Calculated properties

According to DD-RSH-CAM, AuPbAsO<sub>4</sub> (space group P-1) has a computed band gap of 4.23 eV.
According to PBEsol+DMFT, Sc<sub>2</sub>RuNi (space group P4/mmm) (at 5 GPa) has a computed band gap of 0.00 eV.
At the v2-sregTM level, CsPdBr3 (space group C2/m) shows a computed band gap of 1.48 eV.
According to HSE06, CsScS<sub>2</sub> (space group P6<sub>3</sub>/mmc) has a computed band gap of 2.69 eV.
At the HSE06 level, MnNi3Ga2 (space group P-3m1) (+1.5% biaxial strain in the (0001) plane) shows a computed band gap of 0.00 eV.
At the GW (G0W0 from r2SCAN) level, MgZn<sub>2</sub>O<sub>3</sub> (space group I4/mmm) (at 4.5 GPa) shows a computed band gap of 3.75 eV. When MgZn2O3 (alloy, P63mc) is measured, the band gap is 3.99 eV (film, optical transmission).
At the HSE06 level, La2Ir (space group Pnnm) (remark: doubtful) shows a computed band gap of 0.00 eV.
At the HSEsol level, Mg3CdSe4 (space group R-3m) (on the lattice of Mg3ZnSe4) shows a computed band gap of 1.89 eV.